First-principles data

HSE06 run on TiRb2Te3O12 [R-3m, No. 166] finished: calculated Eg (direct) = 3.71 eV
HSE06 run on Cu2HgGeTe2Se2 [C2] finished: calculated Eg (direct) = 0.42 eV, calculated band gap with SOC = 0.30 eV
HSE06 run on B2 caesium auride finished: calculated Eg (direct) = 1.82 eV, calculated band gap with SOC = 1.14 eV [measured: optical gap = 2.5 eV (strong excitonic absorption threshold, weaker absorption at lower energies, optical absorption)]
HSE06 run on Bi2Cs3Cl6F3 [P-3m1, No. 164] finished: calculated Eg (direct) = 4.48 eV, calculated band gap with SOC = 3.49 eV, mass density = 4.20 g/cm^3, decomposition energy (negative if stable) = 36 meV/atom
HSE06 run on CdCuAgSiSe4 [Pc, No. 7] finished: calculated Eg (direct) = 1.46 eV, calculated band gap with SOC = 1.43 eV
HSE06 run on Ba2YAlTe5 [Cmc21] finished: calculated Eg (direct) = 1.75 eV
HSE06 run on lanthanum iron garnet (Fe5La3O12) finished: calculated Eg (direct) = 3.44 eV
HSE06 run on hafnium(IV) oxide [Pca21, No. 29] finished: calculated Eg (direct) = 6.33 eV, calculated band gap with SOC = 6.05 eV [measured: HfO2 (monoclinic, P21/c): smallest direct gap = 5.61 eV (powder, 300 K, diffuse reflectance), band gap = 5.7 eV]